crystal & space group & system & method & mean atomic volume [Å³ per atom] & measured \\
\hline
monoclinic NiCu$_{5}$ & C2/m & (001) in-plane biaxial strain of -2.25% & MS2 & 10.8 & - \\
trigonal Mo$_{4}$SSe$_{7}$ & P3m1 & (0001) in-plane biaxial strain of +0.5% & PET-OMat-S+D3(BJ) (machine-learned potential) & 19.6 & - \\
LaLuO3 & C2/m & +1% uniaxial strain along [100] & r2SCAN meta-GGA & 14.8 & - \\
MgZnO2 & R-3m & -1% uniaxial strain along [0001] & rigid-ion Morse (force field) & 9.2 & - \\
tetragonal BaCuSnO$_{4}$ & I4mm & under 10 GPa pressure & GGA-PBEsol & 12.7 & - \\
orthorhombic LiV$_{2}$O$_{5}$ & Pmmn & - & GGA-PBEsol & 11.4 & LiV2O5 (Cmcm): volume 12.53 Å³/atom (diffraction) \\
hexagonal KMgBO$_{3}$ & P6$_{3}$/mmc & - & r2SCAN+rVV10 & 10.8 & KMgBO3 (P213): volume 13.30 Å³/atom (295 K, diffraction) \\
tetragonal RbMg$_{2}$AsSe & I-4m2 & (001) in-plane biaxial strain of -1.5% & PET-OMAD-S+D3(BJ) (machine-learned potential) & 29.9 & - \\
SnSi3CGe3 & Cm & -1% uniaxial strain along [100] & GGA-PBEsol & 19.2 & - \\
NiSnS3 & R3m & - & DFT-LDA & 17.2 & - \\
orthorhombic TbNiGa & Pnma & - & GGA-PBE & 18.1 & - \\
rhombohedral CdGa$_{4}$As$_{4}$S & R3m & - & GGA-PBEsol & 23.1 & - \\